1. tetragonal AsCaMn [No. 129], on the lattice of BaMnAs: r2SCAN+D3(BJ) (remark: doubtful: it relaxed to a cell whose proportions differ from the given one's by over 8%) density of states within about 0.2 eV of the Fermi level 0.236 states/eV per atom, spin polarisation near the Fermi level -53.82 %, largest spin moment on one atom 4.165 μB
2. BaMg2ZnGa [I4mm]: AM05 density of states within about 0.2 eV of the Fermi level 0.628 states/eV per atom
3. CaAgInSi2 [I-4m2]: DFT-PBEsol (remark: doubtful) density of states within about 0.2 eV of the Fermi level 0.438 states/eV per atom
4. InGaBSb3 [Cm]: DFT-r2SCAN density of states within about 0.2 eV of the Fermi level 0.024 states/eV per atom
5. rhombohedral AlAsGaN [No. 160]: DFT-PBEsol density of states within about 0.2 eV of the Fermi level 0.161 states/eV per atom, mean Fermi velocity 5.201 10⁵ m/s, Drude plasma energy (mean over directions) 2.988 eV, Drude plasma energy (in the basal plane) 3.190 eV, Drude plasma energy (along c) 2.536 eV, resistivity times mean free path, ρλ (mean over directions) 32.46 10⁻¹⁶ Ω m²
6. LaCo2GeSi [I4mm]: DFT-PBEsol density of states within about 0.2 eV of the Fermi level 0.801 states/eV per atom, shear modulus (Hill average) 73.92 GPa, Young's modulus (Hill average) 185.9 GPa, elastic constant C11 227.4 GPa, elastic constant C12 80.65 GPa, elastic constant C13 98.60 GPa
7. orthorhombic CoLaO3 [No. 74], on the lattice of LaAlO3: DFT-r2SCAN density of states within about 0.2 eV of the Fermi level 0.274 states/eV per atom, spin polarisation near the Fermi level -33.95 %, largest spin moment on one atom 1.323 μB
8. Rh2PtNiAl4 [R-3m], +3% shear strain between [1-100] and [0001]: DFT-HSE06 density of states within about 0.2 eV of the Fermi level 0.325 states/eV per atom, energy relative to the unstrained cell -3.996 meV/atom, shear stress -1.892 GPa
9. tetragonal CoRh2Sb: HISS density of states within about 0.2 eV of the Fermi level 0.221 states/eV per atom, spin polarisation near the Fermi level 2.03 %, largest spin moment on one atom 2.405 μB [expt.: ordered moment 2.24 μB (tetragonal D022 Heusler, single crystal, for Co, 10 K, single-crystal neutron diffraction)]
10. rhombohedral CdMgPd3Si [No. 160], +1.6% uniaxial strain along [1-100]: DFT-HSE06 density of states within about 0.2 eV of the Fermi level 0.154 states/eV per atom, energy relative to the unstrained cell 1.830 meV/atom, uniaxial stress, positive in tension 2.264 GPa
11. CaZr2Pt3 [P4/mmm]: DFT-r2SCAN density of states within about 0.2 eV of the Fermi level 0.649 states/eV per atom, Drude plasma energy (mean over directions) 4.894 eV, Drude plasma energy (in the basal plane) 5.476 eV, Drude plasma energy (along c) 3.448 eV, resistivity times mean free path, ρλ (mean over directions) 11.45 10⁻¹⁶ Ω m², resistivity times mean free path, ρλ (in the basal plane) 9.332 10⁻¹⁶ Ω m²
12. Ti4Se5 [I4/m]: AM05 density of states within about 0.2 eV of the Fermi level 0.909 states/eV per atom
13. trigonal SnTe2 [No. 164]: DFT-HSE06 density of states within about 0.2 eV of the Fermi level 0.527 states/eV per atom, mean Fermi velocity 8.559 10⁵ m/s
14. Zr2ZnAl [P4/mmm]: DFT (LDA) density of states within about 0.2 eV of the Fermi level 0.833 states/eV per atom, mean Fermi velocity 3.303 10⁵ m/s
15. TiNb2 [Cmmm]: DFT-PBEsol density of states within about 0.2 eV of the Fermi level 1.585 states/eV per atom
16. monoclinic MoSi4V [No. 12], on the lattice of TaMoSi4: DFT-HSE06 density of states within about 0.2 eV of the Fermi level 0.299 states/eV per atom
17. hexagonal CuGa2NaO4 [No. 187]: DFT-PBEsol density of states within about 0.2 eV of the Fermi level 0.184 states/eV per atom
18. monoclinic AgCuHgSe2SnTe2 [No. 5], +0.8% biaxial strain in the (010) plane: DFT-r2SCAN density of states within about 0.2 eV of the Fermi level 0.078 states/eV per atom, energy relative to the unstrained cell 0.520 meV/atom, mean in-plane stress, positive in tension 0.348 GPa
19. O3-LiMoO2, at 6 GPa: WC density of states within about 0.2 eV of the Fermi level 0.237 states/eV per atom, mean Fermi velocity 6.669 10⁵ m/s
20. La3YO [Pm-3m]: DFT-PBEsol (remark: doubtful) density of states within about 0.2 eV of the Fermi level 0.840 states/eV per atom
21. orthorhombic AgMo [No. 38]: vdW-DF-cx density of states within about 0.2 eV of the Fermi level 0.664 states/eV per atom
22. tetragonal Co2Si2Ta [No. 139]: DFT (LDA) density of states within about 0.2 eV of the Fermi level 0.464 states/eV per atom
23. orthorhombic NiPdV4 [No. 65]: DFT-r2SCAN density of states within about 0.2 eV of the Fermi level 0.992 states/eV per atom
24. CuGeSbTe [R3m], +2.4% shear strain between [0001] and [11-20]: DFT-r2SCAN density of states within about 0.2 eV of the Fermi level 0.179 states/eV per atom, mean Fermi velocity 4.948 10⁵ m/s, energy relative to the unstrained cell 1.199 meV/atom, shear stress 0.585 GPa